Q: What does r²SCAN give for NaCrTe2 (R-3m)?
A: The highest spin magnetic moment among all atomic sites is 3.324 μB.

Task: estimate the LAK result for K2MnS2 (Ibam) (uniaxial ε_[100] = +1.5%, ε⊥ = 0).
Answer: highest spin magnetic moment among all atomic sites 4.370 μB
Measurements on unstrained K2MnS2 (orthorhombic K2MnS2 type, Ibam) find an ordered moment of 2.279 μB (single crystal, for Mn, 4 K, single-crystal neutron diffraction).

Q: What does HSE give for Fe2OTeCl2 (Pmmn) (at 1 GPa)?
A: The highest spin magnetic moment among all atomic sites is 3.821 μB.

Task: estimate the LDA+U result for BiVF6 (R-3).
Answer: highest spin magnetic moment among all atomic sites 1.835 μB